First-principles data

With r2SCAN meta-GGA, we obtain for fcc Ca [Fm-3m] a C33 of 22.5 GPa, a C44 of 16.3 GPa and a C66 of 16.3 GPa. Experimentally, it has a C44 of 16 GPa.
With B3LYP, we obtain for monoclinic copper diphosphide [P2_1/c] an a-axis lattice constant of 5.870 angstrom, a b lattice parameter of 4.910 angstrom, a unit-cell parameter c of 7.712 angstrom and a unit-cell angle β of 111.79 degrees. Experimentally, CuP2 (P21/c) has a = 5.8, b = 4.806, c = 7.526 Å (X-ray diffraction, on the paper's own axes).
Calculations on wurtzite beryllium oxide with RPBE yield an a-axis lattice constant of 2.734 angstrom and a unit-cell parameter c of 4.439 angstrom. When it is measured, a = 2.7, c = 4.384 Å (hexagonal).
With optB86b-vdW, we obtain for B19 TiPt an a-axis lattice constant of 4.603 angstrom, a b lattice parameter of 2.756 angstrom and a unit-cell parameter c of 4.845 angstrom. In the lab, it shows a = 4.59 Å (powder, X-ray diffraction, on the paper's own axes).
With G0W0 and the Wannier-Mott model, for the lowest exciton, which may be dark or indirect, we obtain for CaZnOS [P63mc] (on the r2SCAN structure) (remark: with the binding by the Wannier–Mott model) a computed opt. band gap of 4.43 eV. In experiments on CaZnOS (P63mc), the band gap is 3.7 eV (hexagonal).
Calculations on zinc gallate spinel with HSEsol yield a cell volume per atom of 10.1 Å³/atom.
With PBE0, we obtain for 1:2 ordered perovskite barium magnesium tantalate an a-axis lattice constant of 5.773 angstrom and a unit-cell parameter c of 7.095 angstrom. When it is measured, a = 5.782, c = 7.067 Å (trigonal).
Calculations on hexagonal Laves phase NbFe2 with DFT-LDA yield an a-axis lattice constant of 4.667 angstrom and a unit-cell parameter c of 7.636 angstrom. In the lab, it shows a = 4.831, c = 7.882 Å (C14, 298 K).
With CAM-B3LYP, we obtain for orthorhombic K4Nb2S11 [Pca2_1] (on the r2SCAN+rVV10 structure) a computed minimum direct band gap of 5.12 eV.
Calculations on bixbyite indium oxide with revPBE yield an a-axis lattice constant of 10.355 angstrom. Measurements on In2O3 (Ia-3) find a = 10.14 Å (cubic).
Calculations on CrB-type niobium monoboride [Cmcm] with r2SCAN+D3 yield a cell volume per atom of 11.3 Å³/atom. When it is measured, the volume is 11.39 Å³/atom (diffraction).
With PBE0, we obtain for Mn3O4 [I41/amd] a highest Γ-point phonon frequency including LO-TO splitting of 726 cm^-1.